Simulation summary

## MgZnSn2O6 (space group R3, #146)
DFT-PBEsol results
lowest optical phonon at the zone centre (negative if imaginary): 124.2 cm⁻¹

## MoVTe4 (space group P-6m2, #187)
hybrid DFT (HSE06) results
largest spin moment on one atom: 1.441 μB

## Tl2Ga2SeTe3 (space group Cmmm, #65)
DFT-PBEsol results
energy relative to the Fmm2 order: -0.529 meV/atom

## CuPt-ordered Ga2PAs (space group R3m, #160)
DFT-PBE results
lowest optical phonon at the zone centre (negative if imaginary): 69.13 cm⁻¹

## Ag7In3 (space group P3m1, #156), -1.5% biaxial strain parallel to (0001)
PBE+D3(BJ) results
calculated band gap: 0.00 eV

## Nd2Au2GaBi (space group P-6m2, #187)
DFT-PBE results
density of states at the Fermi level: 7.919 states/eV per atom
spin polarisation near the Fermi level: 95.00 %
largest spin moment on one atom: 3.383 μB

## monoclinic Ga2O3, uniaxial [100] strain of +4.5%, laterally clamped
HSE06@PBE results
calculated band gap: 3.62 eV
experimental value: unstrained Ga2O3 (C2/m): band gap = 4.9 eV (bulk)

## rutile GeO2 (space group P42/mnm)
PET-OMAD-S (machine-learned potential) results
volume: 9.4 Å³/atom
experimental value: volume = 9.26 Å³/atom (diffraction)

## w-AlN, sheared by +3.6% between the [0001] and [11-20] axes
GLLB-SC results
hole mass (harmonic mean over directions): 0.776 m_e

## GeZrO4 (space group P-4m2, #115), at the lattice parameters of HfZrO4
HSE03 results
calculated smallest direct gap: 1.122 eV

## SrGeMoO6 (space group P312), -2.25% biaxial strain in the (11-20) plane
DFT-PBE results
volume: 13.4 Å³/atom

## ScInSi2O7 (space group C2, #5), sheared by +3% between the [010] and [001] axes
SevenNet-0 (machine-learned potential) results
energy relative to the unstrained cell: 2.722 meV/atom
shear stress: 2.392 GPa

## InGaSe2, sheet
revPBE results
remark: doubtful
electron affinity: 4.54 eV

## LaN (space group P63mc, #186), at the lattice parameters of AcN
DFT-PBEsol results
calculated smallest direct gap: 1.562 eV

## Cu2PF (space group P-4m2, #115)
SevenNet-0 (machine-learned potential) results
volume: 13.3 Å³/atom

## Ni3Zn3GaSb (space group Amm2, #38)
DFT (LDA) results
formation energy: -0.05 eV/atom